ThCrB4 (Pbam): calculated and measured properties

Volume. Calculations give 10.75 Å³/atom with r²SCAN. Experiment gives 10.76 Å³/atom (diffraction).